Calculations on the Fe-Co-Cu compound Fe2CoCu (Pmmm) with SevenNet-l3i5 (machine-learned potential) yield an atomic volume of 11.9 Å³/atom.
Calculations on the barium tin hafnium oxide BaSnHf2O6 (P4/mmm) with MACE-MPA-0 (machine-learned potential) yield an atomic volume of 14.6 Å³/atom.
Calculations on Ti2CN (P-3m1) with PBE yield an atomic volume of 9.9 Å³/atom.
With MACE-MPA-0 (machine-learned potential), we obtain for Ba4Si3GeO12 (P1) an atomic volume of 17.1 Å³/atom.
Calculations on Ca2Ta2O7 (calcium pyrotantalate) (Fd-3m) with PBEsol yield an atomic volume of 12.9 Å³/atom. As measured, Ca2Ta2O7 (Fd-3m) has a volume of 12.67 Å³/atom (diffraction).
Calculations on Na2O (sodium oxide) (Fm-3m) with PBEsol yield an atomic volume of 14.1 Å³/atom. As measured, Na2O (Fm-3m) has a volume of 14.25 Å³/atom (diffraction).
With PBE+D3(BJ), we obtain for the zirconium tin selenide ZrSnSe4 (P2/m) an atomic volume of 25.2 Å³/atom.
Calculations on Ge2HfSiN4O2 (P1) with PBE yield an atomic volume of 15.3 Å³/atom.
Calculations on Ta4BC (I422) with r2SCAN yield an atomic volume of 13.2 Å³/atom.
Calculations on Co (cobalt) (Fm-3m) with MEAM (force field) yield an atomic volume of 11.1 Å³/atom. As measured, it has a volume of 11.13 Å³/atom (291 K, diffraction).
With PET-OMAD-S (machine-learned potential), we obtain for Mg2Cd2Se3S (Cm) an atomic volume of 26.2 Å³/atom.
With WC, we obtain for Tc (Fm-3m) an atomic volume of 14.2 Å³/atom. When Tc (P63/mmc) is measured, the volume is 14.30 Å³/atom (diffraction).